Calculated properties

Crystal; Symmetry; System; Theory; Remark; Result; experimental value
K2TlP7; Cc; -; DD-r2SCANH with spin-orbit coupling; -; smallest vertical gap relative to the band gap E_g, both from DD-r2SCANH 0.00 eV; -
HfSiOTe3; Cmmm; -; r2SCAN; -; formation energy -1.1 eV atom⁻¹; -
Ir3Ga3P4; Im-3m; -; r2SCAN; -; V/N 15 A^3/atom; -
LaNd2BiThO4Te; P4mm; -; HSE06; 4f levels left out; theoretical bandgap energy 0.4 eV; -
CaGaSiAs3; Cc; -; r2SCAN+rVV10; -; net magnetization 0.0 μB per atom; -
Zr2AlSi; Amm2; -; r2SCAN+rVV10; -; "shear modulus μ 81 GPa; modulus of elasticity in tension 202 GPa"; -
CdZnSeS; P3m1; -; r2SCAN+rVV10; -; energy above the lowest-energy combination of other phases 40 meV per atom; -
Li3O; R-3c; -; r2SCAN; -; V/N 18 A^3/atom; -
Tl4AgGaTe4; I222; -; HSE06; -; theoretical bandgap energy 0.8 eV; -
Pt2TiO6; C2/m; temperature: 300; HSE06; -; "BTE-calculated κ_latt in the direction of easiest heat flow at 300 K (DFT-HSE06) 40.25 W/m·K; Tr(κ_L)/3 of the isotope-pure crystal at 300 K from the phonon Boltzmann equation with HSE06 18.63 W/m·K; 4ph share of the total scattering rate of heat-carrying phonons at 300 K (HSE06 phonon BTE) 13.7 %; thermal-conductivity-weighted median phonon mean free path at 300 K from HSE06 BTE calculations 66.0 nm; lattice thermal conductivity κ_a at 300 K (Boltzmann transport, HSE06 hybrid functional) 9.59 W/m·K; κ_ph,b (300 K, HSE06 BTE) 40.25 W/m·K"; -
TiNb2Ga; Ama2; -; r2SCAN; the magnetic order is undecided; net magnetization 0.1 μB per atom; -
LiNbTcBi; F-43m; carriers: holes; a thermal average over PBEsol's bands (fitted to HSE06's, with spin-orbit coupling); -; conductivity effective mass of holes from the HSE06 band structure 0.468 m_e; -
MnCN2; R-3m; -; r2SCAN; -; V/N 11 A^3/atom; -
ZnGa4Sb4Te; P1; -; G0W0@r2SCAN (with r2SCAN's spin-orbit coupling added); -; "theoretical lowest direct G₀W₀ quasiparticle gap including SOC 0.81 eV; theoretical difference between the direct and fundamental band gaps (G0W0+SOC) 0.00 eV"; -
SrNb2O4; Pbcm; -; r2SCAN; -; "LTC in the direction of easiest heat flow at 300 K from the phonon Boltzmann equation at the r2SCAN level 28.88 W/m·K; fraction of bulk lattice thermal conductivity retained at a grain size of 50 nm at 300 K (r2SCAN) 53 %"; -
Cs2Rb8Cr11Te16; P1; -; HSE06; -; theoretical minimum direct band gap 1.58 eV; -
BeGa2GeN4; I-4; temperature: 300, mass of: Be, mass: 65.4; Boltzmann equation in PET-MAD, on a structure that the potential relaxed and DFT didn't, with Be's mass set to 65.4; -; "direction-averaged lattice thermal conductivity κ_lat at 300 K from the phonon BTE with a machine learning potential and one element's atomic mass altered 66.08 W/m·K; κ_L along the highest-κ_L direction with one element's mass modified (BTE, MLIP, 300 K) 68.64 W/m·K; lattice thermal conductivity along the least conductive direction at 300 K (BTE, machine-learned potential, atomic mass of one element changed) 60.95 W/m·K; κ_L,max/κ_L,min at 300 K with the mass of one element altered (MLIP, BTE) 1.13; average isotopically pure lattice thermal conductivity at 300 K (BTE, machine-learning potential, atomic mass of one element changed) 71.02 W/m·K; phonon ⟨Γ/ω⟩ at 300 K (MLIP, BTE, modified mass for one element) 0.39 %"; -
CuFeO(PO4); Pnma; gap: own, wavelength: 589, thickness: 30; r2SCAN+U with independent particles and r2SCAN+U's gap, where absorption reaches 1 per μm; 0.37 eV above the gap; photon energy at α = 1 × 10⁴ cm⁻¹ 1.79 eV; -
Ga11Ti2V11O48; P1; -; r2SCAN with the gap of HSE06, with independent particles; -; "imaginary part of the film's refractive index at 193 nm 1.21; Re(ñ) of the film at 193 nm 2.18"; -
Ba11CdTe4O24; I4_1/a; -; r2SCAN+rVV10; -; "volumetric mass density 6.54 g/cc; energy above the lowest-energy combination of other phases -1 meV per atom; E_coh 5.10 eV atom⁻¹"; -
CuSF; P-1; -; r2SCAN; -; net magnetization 0.0 μB per atom; -
ordered In0.25Ga0.75N; Pmn2_1; -; r2SCAN; -; "volumetric mass density 6.39 g/cc; energy above the lowest-energy combination of other phases 18 meV per atom; E_coh 4.23 eV atom⁻¹"; -
ScAlO3; C2/m; -; r2SCAN+rVV10; -; compression modulus 172 GPa; ScAlO3 (Pnma): bulk modulus = 218 GPa (isothermal equation of state from diffraction to 5.2 GPa)
MgCu2-type ZrV2(210) slab; -; -; PBEsol; -; E_surf 2.4 J m-2; -